Computed values

| compound | symmetry | case | method | theoretical smallest direct gap [eV] | observed |
|---|---|---|---|---|---|
| rhombohedral GaS | R-3m | -1.2% uniaxial strain parallel to [11-20] | B3PW91 | 3.080 | GaS (3-layer polytype, R-3m): band gap = 2.55 eV (film, room-temperature photoluminescence) |